Simulation summary

compound, symmetry, system, method, remark, result, experimental value
Hf₂Zr₂CN₃, No. 166, -, PET-MAD-S 1.6 (machine-learned potential), -, bulk modulus 214 GPa, -
Cs₃NiF₆, No. 2, -, PBE+U, -, lattice constant a 6.610 Å; lattice constant b 6.613 Å; lattice constant c 6.764 Å, -
Ni₄GeSi₃, No. 146, -, DFT-LDA, -, volume 11.3 Å³ per atom, -
HgMnAl₄Se₈, No. 216, -, DFT (PBEsol), not the ground state, net magnetic moment 0.36 μB per atom, -
Mo₃Ir₃Ge₂Si, No. 174, with the lattice vectors of Mo₃Co₃Ge₂Si, DFT (PBE), -, calculated band gap 0.00 eV, -
Ta2NbRu3, P4/mmm, -, revPBE, -, calculated band gap 0.00 eV, -
PtSSe, -, "nanosheet, ε_biax = -3% in plane", r2SCAN meta-GGA, -, ionization potential 6.04 eV, -
MgZn₇O₈, No. 12, biaxially strained by +1% in the (001) plane, DFT (PBEsol), -, "energy relative to the unstrained cell 1.454 meV/atom; mean in-plane stress, positive in tension 2.556 GPa", -
YScIn2N4, Pm, "+3% biaxial strain in the (001) plane, other dimensions held", PET-OMAD-S (machine-learned potential), -, "energy relative to the unstrained cell 28.42 meV/atom; mean in-plane stress, positive in tension 11.33 GPa", -
GaAlO3, R3c, -0.5% biaxial strain in the (0001) plane, DFT (PBE), -, mean electron effective mass 0.35 electron masses, -
MgZn4O5, R3m, on the lattice of CdZn4O5, DFT (PBE), -, calculated band gap 0.80 eV, "Mg0.2Zn0.8O (wurtzite, P63mc): band gap 3.58 eV (film, 300 K, UV-Vis transmittance and reflectance)"
Ag4BaN2, I41/amd, -, SCAN, -, density of states within about 0.4 eV of the Fermi level 0.124 states/eV per atom, -
Pb₃VO₄F₃, No. 146, -, r2SCAN meta-GGA, -, largest spin moment on one atom 0.000 μB, -
CdSnO₂, No. 99, -, DFT-LDA, -, volume 16.0 Å³ per atom, -
NiAl₂In, No. 10, biaxially strained by +1.2% in the (001) plane, PET-OMAD-S (machine-learned potential), -, volume 16.6 Å³ per atom, -
SrPbTi₂O₆, No. 123, -, HSE03, -, calculated smallest direct gap 3.181 eV, -
HfTi3Si4, Pmmm, +2% uniaxial strain along [010], DFT (PBEsol), -, lattice constant a 3.654 Å; lattice constant b 4.319 Å; lattice constant c 7.585 Å; density 6.027 g/cm³; mean distance to the nearest neighbour 2.614 Å; shortest distance from Si to its first shell of neighbours 2.582 Å, -
PZT 60/40, No. 160, biaxially strained by -1.2% in the (0001) plane, MACE-MPA-0 (machine-learned potential), -, volume 14.2 Å³ per atom, -
MoTa₂VO₈, No. 8, biaxially strained by +1% in the (001) plane, revPBE, -, net magnetic moment 0.25 μB per atom, -
gallium bismide, No. 194, -, MACE-MPA-0 (machine-learned potential), doubtful: it relaxed to a cell whose proportions differ from the given one's by over 8%, formation energy 0.09 eV per atom, -
MgCoO₂, No. 31, biaxially strained by +1% in the (010) plane, rigid-ion Morse (force field), -, "energy relative to the unstrained cell 0.884 meV/atom; mean in-plane stress, positive in tension 1.191 GPa", -
KLi₂F₃, No. 71, under 4.5 GPa pressure, DFT (PBEsol), -, lattice constant a 2.936 Å; lattice constant b 4.835 Å; lattice constant c 9.386 Å; density 2.742 g/cm³; mean distance to the nearest neighbour 1.997 Å; mean distance from the K site to its 8 nearest neighbours 2.571 Å, -
cadmium metastannate, No. 62, -, MACE-MPA-0 (machine-learned potential), -, energy relative to the R3m structure -205.2 meV/atom, -
SrCaCd₄Bi₄, No. 10, "biaxially strained by +3% in the (001) plane, cell otherwise fixed", DFT (PBEsol), -, mean distance to the nearest neighbour 3.056 Å; shortest distance from Bi to its first shell of neighbours 2.973 Å; longest distance from Bi to its first shell of neighbours 3.473 Å, -
SiO2, I41/amd, -, PBE+D3(BJ), doubtful: it includes the strain energy of another functional's geometry, energy relative to the P3221 structure 49.61 meV/atom, -
LuMn₂Fe₂Ge₂, No. 18, -, DFT (PBE), -, "calculated gap between filled and empty bands at the mesh's k-points, which can be wider than the band gap (0 if under 0.1 eV) 0.00 eV", -
zinc-blende boron monophosphide, -, -, DFT-LDA, -, density 3.049 g/cm³; mean distance to the nearest neighbour 1.948 Å; lattice constant a 4.499 Å; mean distance from the B site to its 4 nearest neighbours 1.948 Å, "density 2.9 g/cm³, a = 4.537 Å (zinc blende)"
L12 Pt₃Ge, No. 221, -, PET-OMAD-S (machine-learned potential), -, volume 15.0 Å³ per atom, -
Al₄P₂AsSb, No. 25, +2% uniaxial deformation along [010], DFT (PBEsol), -, volume 23.3 Å³ per atom, -
corundum-type gallium sesquioxide, -, biaxially strained by -2.4% in the (0001) plane, DFT (PBEsol), -, static dielectric constant 13.7, "Ga2O3 (alpha, corundum, R-3c): static permittivity 12.14 (film, in the basal plane, 300 K, infrared ellipsometry with LST relation)"
LiAg2CrF6, P21/c, -, PBE+U, -, net magnetic moment 0.30 μB per atom, -
ScZrVMn, No. 47, -, DFT (PBE), not the ground state, volume 18.0 Å³ per atom, -